First-principles data

DFT (r2SCAN) predicts that zirconium tantalum carbide (Zr$_{3}$TaC$_{4}$) in Pm-3m has a computed energy band gap of 0.00 eV.

hybrid DFT (HSE06) predicts that M'-YTaO$_{4}$ has a computed energy band gap of 5.76 eV. Measurements on it find a band gap of 5.1 eV (powder, absorption edge and luminescence excitation).

hybrid DFT (HSE06) predicts that kesterite-type Cu$_{2}$ZnSiSe$_{4}$ has a computed energy band gap of 1.94 eV. In the lab, Cu2ZnSiSe4 (orthorhombic, wurtzite-derived, Pmn21) shows a band gap of 2.2 eV.

DFT (r2SCAN) predicts that Ni$_{2}$SiO$_{6}$ in P-31m has a computed energy band gap of 0.23 eV.